Simulation summary

When NaNdO6Zr2 (No. 225) (at 10 GPa) is calculated with PBE, the magnetic moment is 0.30 μB per atom. We ran rSCAN on face-centered cubic Pt and found that its density of states within about 0.2 eV of the Fermi level is 1.704 states/eV per atom and its mean Fermi velocity is 4.442 10⁵ m/s. We ran MACE-MPA-0 (machine-learned potential) on CoFeO2 (No. 156) and found that its shear modulus (Hill average) is 50.12 GPa, its Young's modulus (Hill average) is 137.1 GPa, its elastic constant C11 is 253.6 GPa, its elastic constant C12 is 130.4 GPa, its elastic constant C13 is 122.7 GPa and its elastic constant C33 is 300.3 GPa. We ran PBE on GeS2Sn (No. 123) and found that its lowest optical phonon at the zone centre (negative if imaginary) is -167.1 cm⁻¹. We ran revTPSS on AlCoNi (No. 156) and found that its magnetic moment is 0.51 μB per atom. When MnNbS4 (No. 38) (+2.4% biaxial strain in the (100) plane) is calculated with LDA, the magnetic moment is 0.00 μB per atom. We ran PBEsol on B1 CGe and found that its volume is 10.2 Å³ per atom. We ran optB88-vdW on MoSSe (P-6m2) (-1.5% uniaxial strain along [11-20], other dimensions held) (remark: doubtful) and found that its electron effective mass is 0.55 electron masses. We ran PBEsol on CaPPb2Sb (No. 156) and found that its formation energy is -0.40 eV per atom. When FeNi (No. 166) is calculated with LDA, the density of states within about 0.2 eV of the Fermi level is 1.168 states/eV per atom, the mean Fermi velocity is 3.078 10⁵ m/s, the spin polarisation near the Fermi level is -22.20 % and the largest spin moment on one atom is 2.189 μB. Experimentally, FeNi (alloy, Fm-3m) has an ordered moment of 2.6 μB (for Fe, neutron diffuse scattering). When Cd5Zn2SSe6 (R3m) (+4.5% biaxial strain in the (10-10) plane, other dimensions held) is calculated with Stillinger-Weber (force field), the energy relative to the unstrained cell is 42.41 meV/atom and the mean in-plane stress, positive in tension is 5.484 GPa. We ran PBE on HgPtP (P4/nmm) (at 1.5 GPa) and found that its volume is 18.2 Å³ per atom. We ran LDA on Tl2SbBi (P4/mmm) and found that its volume is 28.9 Å³ per atom. When NbW (No. 166) is calculated with PET-OMat-S (machine-learned potential), the volume is 17.6 Å³ per atom. When AgCrS2 (R3m) (+1.5% uniaxial strain along [1-100]) is calculated with PBEsol, the volume is 17.5 Å³ per atom. In the lab, unstrained AgCrS2 (R3m) shows a volume of 17.93 Å³/atom (4 K, diffraction). When θ-Al2O3 (C2/m) (+1.2% uniaxial strain along [001]) is calculated with MACE-MPA-0 (machine-learned potential), the energy relative to the unstrained cell is 1.283 meV/atom and the uniaxial stress, positive in tension is 3.505 GPa.